Computed values

Formula  Space group  System  Method  Result  lab value
BiGaO3  Cm  +1% biaxial strain in the (001) plane  hybrid DFT (HSE06)  length of lattice vector a 5.316 angstrom; lattice parameter b 5.284 angstrom; c 4.757 angstrom; density 8.136 g cm⁻³; average distance from each atom to its closest neighbor 1.949 angstrom; distance from gallium to the closest atom in its first coordination shell 1.824 angstrom  -
ZnTe  P6₄22  +0.75% axial strain in the [0001] direction  hybrid DFT (HSE06)  length of lattice vector a 4.303 angstrom; c 9.803 angstrom; density 6.116 g cm⁻³; average distance from each atom to its closest neighbor 2.702 angstrom; distance from zinc to the closest atom in its first coordination shell 2.702 angstrom; d_max from Zn to its first coordination shell 2.702 angstrom  unstrained ZnTe (cubic, F-43m): density 5.51 g/cm³ (298 K)
ZrTa₃Ga₂  Fmm2  -  DFT (r2SCAN)  length of lattice vector a 5.166 angstrom; lattice parameter b 9.071 angstrom; c 8.953 angstrom; density 12.25 g cm⁻³; average distance from each atom to its closest neighbor 2.679 angstrom  -
TiAgAl₂  Fm3̄m  -  DFT (r2SCAN)  length of lattice vector a 6.359 angstrom; density 5.416 g cm⁻³; average distance from each atom to its closest neighbor 2.754 angstrom  -
ordered PbGe₀.₅Sn₀.₅  Pmm2  3 GPa  DFT (r2SCAN)  length of lattice vector a 4.471 angstrom; lattice parameter b 4.514 angstrom; c 13.07 angstrom; density 7.628 g cm⁻³; average distance from each atom to its closest neighbor 2.725 angstrom; distance from tin to the closest atom in its first coordination shell 2.663 angstrom  -
V5Cu  P2/m  -  DFT (r2SCAN)  length of lattice vector a 4.281 angstrom; lattice parameter b 3.022 angstrom; c 6.381 angstrom; density 6.796 g cm⁻³; average distance from each atom to its closest neighbor 2.493 angstrom; Cu–neighbour distance averaged over the 14 closest atoms 2.746 angstrom  -
Mg₄PtPdGe₂  P6̄m2  -  DFT (r2SCAN)  length of lattice vector a 4.383 angstrom; c 8.514 angstrom; density 6.377 g cm⁻³; average distance from each atom to its closest neighbor 2.680 angstrom  -
GaNbO₄  C2/m  under biaxial strain of +3% in the (010) plane  hybrid DFT (HSE06)  length of lattice vector a 12.86 angstrom; lattice parameter b 3.693 angstrom; c 6.803 angstrom; density 4.895 g cm⁻³; average distance from each atom to its closest neighbor 1.879 angstrom; distance from gallium to the closest atom in its first coordination shell 1.929 angstrom  GaNbO4 (C2/m): a = 12.66, b = 3.792, c = 6.615 Å (diffraction, on the paper's own axes)